Ge2HSi (P-1, no. 2) | r²SCAN+rVV10 | net magnetic moment 0.00 μB per atom
LaSn6Y (Fm-3m, no. 225) | isotropic Eliashberg theory in r²SCAN | superconducting temperature by isotropic Eliashberg theory 5.9 K
α-lead difluoride | HSE06 | calculated least direct gap 5.83 eV [observed: PbF2 (Fm-3m): band gap 5.84 eV (298 K, reflectance)]
CuO4Tm2 (I4/mmm, no. 139) | r2SCAN | density 9.41 g/cm³ | energy above competing phases 54 meV/atom
Ge3Lu3Ru2 (Cmcm, no. 63) | r²SCAN, from the Fermi surface | mean plasma frequency 2.30 eV
LiScSe2 (P3m1, no. 156) | r²SCAN, of the electrons alone, at long wavelengths | birefringence 0.485 | refractive index 2.494
O6SbSnY (P321, no. 150) | HSE06 | calculated least direct gap 4.43 eV | calculated band gap with spin-orbit coupling 4.41 eV | density 6.19 g/cm³ | energy above competing phases 30 meV/atom
NaLa2Zn5Br2 (R-3m) | r2SCAN | volume 22.8 Å³ per atom
Ac3AlN (Pm-3m, no. 221) | r2SCAN | volume 30.1 Å³ per atom
BNbNi2O6 (Pnma, no. 62) | r2SCAN | density 5.42 g/cm³ | energy above competing phases -18 meV/atom | cohesive energy 6.06 eV/atom
La3NbSb5 (P6_3/mcm, no. 193) | r²SCAN+rVV10 | highest plasma frequency of any direction 3.84 eV | difference between the highest and the lowest plasma frequency 1.83 eV
BaNi2Si (P6_3/mmc, no. 194) | phonons alone in PBEsol, at 300 K | mean free path of electrons at 300 K 4.7 nm
thallous fluoride (F-43m, no. 216) | r²SCAN, of the electrons alone, at long wavelengths | birefringence 0.000 | refractive index 1.823 [observed: TlF (Pbcm): refractive index 2.055 (at 589 nm)]
lanthanum oxytelluride (I4/mmm, no. 139) | the Bethe-Salpeter equation (on r²SCAN's bands) | binding energy of the lowest singlet exciton by the Bethe-Salpeter equation 0.278 eV | height of the first bright exciton above the lowest singlet 0.000 meV | separation of the lowest singlet from the first that isn't dark 0.000 meV | total oscillator strength of the first bright exciton 1.65 per nm³ | best-polarised oscillator strength of the first bright exciton 2.5 per nm³ | height of the lowest singlet exciton above the lowest triplet 35.6 meV
BaF4O2Te (Cm, no. 8) | r2SCAN | density 5.14 g/cm³ | cohesive energy 4.18 eV/atom
CsPb3Sn2 (P-3m1, no. 164) | r²SCAN+rVV10 | share of sunlight that a flat surface absorbs 36 % | plasmonic quality −ε1/ε2 at 633 nm 0.34 | reflectance at 633 nm 62 % | transmittance of daylight through a film 10 nm thick 28 % | contrast of the reflectance between polarisations at 633 nm 33 points | ratio of the second-greatest to the greatest of the three principal plasma energies 1
Be7N6Si (Pmn2_1, no. 31) | PBEsol (remark: without LO-TO splitting) | highest zone-center phonon frequency 1088 cm⁻¹
rhombohedral double perovskite Ba2BiO6Ta, gap: HSE06, wavelength: 589, thickness: 500 | PBE with spin-orbit coupling, by independent particles and with the shift to HSE06's gap, at long wavelengths | long-wave refractive index by independent particles with spin-orbit coupling 2.31 | long-wave birefringence by independent particles with spin-orbit coupling 0.022
Ag3Sn (P6_3/mmc, no. 194) | r²SCAN, Reuss's bound at 300 K | Reuss bulk modulus at 300 K by r2SCAN 78.1 GPa
indium monobismuthide (P4/nmm, no. 129) | r²SCAN, for the best-conducting or the mean polarisation (remark: above a zero of ε1 at 0.67 eV that is too damped to count) | energy of the lowest plasmon for the best-conducting or the mean polarisation 11.53 eV
Br3InPb (R3c, no. 161) | r2SCAN | hole mass in the heaviest direction 2.089 mₑ | holes' distance to the next band at their edge 0.37 eV | mean mass of the heavier carrier 1.79 mₑ | ratio of the heavier carrier's mean mass to the lighter one's 1.92
IrPS (P2_13, no. 198) | r2SCAN | electronic permittivity by r2SCAN 12.96
Cl6NaPPd (P-1, no. 2) | the Bethe-Salpeter equation (on r²SCAN's bands) | height of the lowest singlet exciton above the lowest triplet 503.2 meV | binding energy of the lowest singlet exciton by the Bethe-Salpeter equation 1.997 eV | separation of the lowest singlet from the first that isn't dark 375 meV
YThTe4I (Pmm2) | r²SCAN+rVV10 | formation energy -1.33 eV per atom